NiMn5N5 (P4/mmm) / DFT (PBEsol) / mean atomic volume 9 Å3/atom
Ge3TeSe2 (#164) / r2SCAN+rVV10 / mean atomic volume 25 Å3/atom
RbGe3As3 (Pnma) / r2SCAN meta-GGA / mean atomic volume 29 Å3/atom
Si8Sb6As8Te9 (P312) / r2SCAN+D4 / mean atomic volume 29 Å3/atom
ZrFe4Zn (F-43m) / r2SCAN meta-GGA / mean atomic volume 14 Å3/atom
Sc2HfB6 (#166) / r2SCAN meta-GGA / mean atomic volume 10 Å3/atom
MgBeTi2V2O8 (C2221) / r2SCANh / mean atomic volume 10 Å3/atom
GaP (P63/mmc) / r2SCAN meta-GGA / mean atomic volume 17 Å3/atom [measured: GaP (F-43m): volume = 20.24 Å³/atom (diffraction)]